DFT results

| Crystal | Space group | Case | Functional | Remark | Result | lab value |
|---|---|---|---|---|---|---|
| Cs2PbBrF5 | No. 8 | - | HSE06 | - | calculated Eg 3.95 eV | - |
| Gd2AuScO6 | P-1 | - | r2SCAN | - | average volume per atom 13.2 Å³ per atom | - |
| Na2HgGeSe4 | No. 82 | - | r2SCAN+rVV10 | - | net magnetic moment μ 0.00 Bohr magnetons per atom | - |
| L10 NiPd | - | - | PBE | - | net magnetic moment μ 0.55 Bohr magnetons per atom | - |
| La2GaGe2 | Cmcm | - | LDA | - | net magnetic moment μ 0.00 Bohr magnetons per atom | - |
| Rb2CuFeF6 | No. 225 | - | r2SCAN | - | net magnetic moment μ 0.00 Bohr magnetons per atom | - |
| Cs3NiO2(O2)2 | No. 15 | - | r2SCAN+U | - | net magnetic moment μ 0.00 Bohr magnetons per atom | - |
| V2Cr2AlC3 | No. 194 | double counting: fixed, kelvin: 600 | PBEsol+DMFT at 600 K with a fixed double counting, paramagnetic | - | DMFT spectral gap in the paramagnetic state 0.0 eV; m*/m_band (DMFT) 1.5; γ_DMFT per f.u. 19.4 mJ/(mol K²); largest dynamically screened local magnetic moment along a single axis in the paramagnetic phase (DMFT) 0.5 μB; maximum DMFT instantaneous local moment √⟨m_z²⟩ 2.01 μB | - |
| NaTl2BiF6 | C2/m | - | r2SCAN+rVV10 | - | average volume per atom 17.4 Å³ per atom | - |
| Yb3Al2O5F2 | No. 139 | - | PBEsol | - | f → unoccupied band transition energy within Hubbard-I 2.6 eV | - |
| Ba2FeTiO6 | No. 166 | - | r2SCAN+U | - | formation enthalpy -2.82 eV per atom | - |
| CsBaInTe3 | No. 63 | - | r2SCAN | - | average volume per atom 46.1 Å³ per atom | - |
| CsSm2CuSe4 | No. 63 | - | PBE | - | average volume per atom 28.8 Å³ per atom | volume = 27.88 Å³/atom (diffraction) |
| Cr7V5O24 | No. 1 | - | r2SCAN+U | - | net magnetic moment μ 0.53 Bohr magnetons per atom | - |
| Ba5TlBi2 | I4/mcm | temperature: 400 | PET-MAD, by classical dynamics at 300 K | - | coefficient of linear thermal expansion (CLTE) at 300 K from MD simulations using a universal machine-learning potential 12.0 ×10⁻⁶ K⁻¹ | - |
| Be2BrCl3 | P21 | - | HSE06 | - | calculated minimum vertical gap between the valence and conduction bands 7.31 eV; volumetric mass density 2.07 g/cc; decomposition energy (negative if stable) 13 meV/atom | - |
| RaRu2O6 | No. 162 | - | r2SCAN | - | volumetric mass density 6.20 g/cc; cohesive energy 5.03 eV per atom | - |
| Sr2AuSb | Fm-3m | - | HSE06 | - | calculated Eg 0.85 eV | - |
| TiSBr | Pmmn | - | PBEsol+DMFT at 600 K | - | DMFT magnetic-ion character of the band-edge states (lesser of the two edge values, 0 if there is no gap or a broad band defines it) 0.0 % | - |
| Sr3CuFe2O8 | No. 123 | - | r2SCAN | - | volumetric mass density 5.47 g/cc; decomposition energy (negative if stable) 77 meV/atom; cohesive energy 5.07 eV per atom; total DOS at the Fermi energy 0.17 per eV per atom | - |
| SrMnSbF | No. 129 | - | r2SCAN | - | net magnetic moment μ 0.00 Bohr magnetons per atom | - |
| CdVBr4 | P2/m | - | r2SCAN | - | formation enthalpy -1.18 eV per atom | - |
| Tm6O7Se2 | P-3m1 | - | r2SCAN | 4f moments left out | net magnetic moment μ 0.00 Bohr magnetons per atom | - |
| YRhB | No. 15 | - | r2SCAN | - | average volume per atom 16.1 Å³ per atom | - |
| LuTiVB6 | No. 187 | - | r2SCAN | - | formation enthalpy -0.84 eV per atom | - |
| YbTaON2 | No. 62 | - | r2SCAN | the magnetic order is undecided | largest atom-resolved magnetic moment 0.81 μB; volume magnetization μ0M 0.00 T; absolute value of the spin polarization at EF 0.0 %; ferromagnetic stabilization energy relative to the lowest competing magnetic order 0.0 meV per magnetic atom | - |
| LaAl2Si2 | P-3m1 | - | PBE | - | formation enthalpy -0.41 eV per atom | - |
| (C2H6O)(Cl2) | No. 15 | - | r2SCAN+D4 | - | volumetric mass density 1.42 g/cc; decomposition energy (negative if stable) 306 meV/atom | - |
| Rb2PtC2 | No. 164 | - | G0W0 from r2SCAN, before the exciton | - | calculated QP gap Eg (G₀W₀, no e–h interaction) 2.09 eV | - |
| FeB-type lanthanum monosilicide | - | - | r2SCAN | - | average volume per atom 25.9 Å³ per atom | volume = 25.16 Å³/atom (diffraction) |
| La3US4 | No. 65 | - | PBE | - | formation enthalpy -1.93 eV per atom | - |
| CrPSe3 | No. 12 | - | r2SCAN | - | calculated Eg 0.00 eV | - |